DFT results

compound	space group	system	measured	functional	cell length a [Å]	unit-cell parameter b [Å]	lattice parameter c [Å]	mass per unit volume [g cm⁻³]	average nearest-neighbour interatomic distance [Å]	smallest first-neighbour distance of magnesium [Å]
orthorhombic magnesium silicon nitride	Pna2_1	+1.5% biaxial strain in the (100) plane	MgSiN2 (Pna21): a = 5.282, b = 6.459, c = 4.986 Å (293 K, powder XRD, on the paper's own axes); unstrained MgSiN2 (Pna21): density = 3140 kg/m³ (ceramic, 300 K)	DFT (r2SCAN)	5.220	6.550	5.060	3.087	1.832	2.081